DFT results

With GGA-PBEsol, we obtain for InGaS2 (I222) (remark: without LO-TO splitting) a highest Γ-point phonon frequency of 354 cm^-1. With HSE06 hybrid DFT, we obtain for a sheet of FeI2 (iron(II) iodide) a calculated band-gap energy of 0.00 eV. Calculations on Co6TiSiGe5 (No. 183) with GGA-PBEsol yield a volume per atom of 12.3 Å³/atom. With GGA-PBEsol, we obtain for NbCo2Pt (No. 123) a formation enthalpy of -0.40 eV atom⁻¹. With PBE+D3(BJ), we obtain for PbMgSSe (No. 187) a m_h* (harmonic average over directions) of 0.568 mₑ. With EAM (force field), we obtain for NiAg (No. 166) a lowest zone-center optical phonon frequency (negative if imaginary) of 94.16 cm^-1. Calculations on a sheet of InSe (indium monoselenide) with HSEsol yield an IP of 6.58 eV. With GGA-PBE, we obtain for AgZn2InSe4 (No. 121) (at a pressure of 0.5 GPa) a lattice parameter a of 5.911 angstrom, a lattice parameter c of 11.84 angstrom, a ρ_calc of 5.372 g/cm³, a ⟨d_NN⟩ of 2.529 angstrom and an Ag-site bond length averaged over the 4 nearest neighbours of 2.634 angstrom. Calculations on Sr2ZrVO6 (P4/mmm) with PET-OMat-S (machine-learned potential) yield a second-order elastic constant C44 of 81.88 GPa. With r2SCAN meta-GGA, we obtain for Sr3Zr2PbO9 (No. 123) a ρ_calc of 6.052 g/cm³, a ⟨d_NN⟩ of 2.252 angstrom, a lattice parameter a of 4.181 angstrom, a lattice parameter c of 12.50 angstrom and a Pb-site bond length averaged over the 6 nearest neighbours of 2.103 angstrom. Calculations on Hf2C (No. 166) with GGA-PBEsol yield a ρ_calc of 12.82 g/cm³, a ⟨d_NN⟩ of 2.252 angstrom, a lattice parameter a of 3.256 angstrom, a lattice parameter c of 15.62 angstrom and a Hf-site bond length averaged over the 3 nearest neighbours of 2.252 angstrom. With GGA-PBEsol, we obtain for SrTi2SnO6 (No. 225) (remark: without LO-TO splitting) a highest Γ-point phonon frequency of 823 cm^-1. With revPBE, we obtain for CoPd (No. 123) a mean density of states in a window of roughly ±0.2 eV centred on E_F of 1.181 states/eV per atom, a ⟨v_F⟩ of 3.245 10⁵ m/s, a spin polarization near E_F of -76.17 % and a highest spin magnetic moment among all atomic sites of 1.942 μ_B. Experiment gives CoPd (phase not stated) an ordered moment of 2 μB (for Co, neutron diffraction). Calculations on a sheet of InS (indium monosulfide) with DFT-LDA yield an electron affinity χ of 4.41 eV. With GGA-PBEsol, we obtain for SrBiO2Cl (No. 63) a ρ_calc of 6.186 g/cm³, a ⟨d_NN⟩ of 2.456 angstrom, a lattice parameter a of 5.688 angstrom, a length of lattice vector b of 12.30 angstrom, a lattice parameter c of 5.588 angstrom and a Cl-site bond length averaged over the 16 nearest neighbours of 3.530 angstrom. Experimentally, SrBiO2Cl (Cmcm) has a = 5.711, b = 12.408, c = 5.589 Å (powder X-ray diffraction, on the paper's own axes). Calculations on Ga3PAsSb (No. 156) with PET-OMat-S (machine-learned potential) (remark: without LO-TO splitting) yield a highest Γ-point phonon frequency of 327 cm^-1.